Calculated properties

Formula; Symmetry; Method; Average volume per atom [Å³ per atom]; experimental value
fergusonite yttrium niobate; C2/c; DFT-PBEsol; 12.1; volume 12.36 Å³/atom (diffraction)
orthorhombic PtPdCo2; Pmmm; EAM (force field); 13.0; -
wurtzite magnesium sulfide; P63mc; LAK; 22.7; MgS (Fm-3m): volume 17.61 Å³/atom (diffraction)
paraguanajuatite (bismuth selenide); -; MACE-MPA-0+D3(BJ) (machine-learned potential); 28.3; volume 28.38 Å³/atom (diffraction)
tetragonal ordered Sn0.125Si0.25Ge0.625; P-42m; DFT-r2SCAN; 23.4; -
alpha-platinum dioxide; P-3m1; SevenNet-0+D3(BJ) (machine-learned potential); 12.0; -
rhombohedral ordered Cd0.5Zn0.5Se; R3m; DFT-r2SCAN; 25.7; -
TiO2; Pnma; PBE+U; 17.8; TiO2 (P42/mnm): volume 10.39 Å³/atom (diffraction)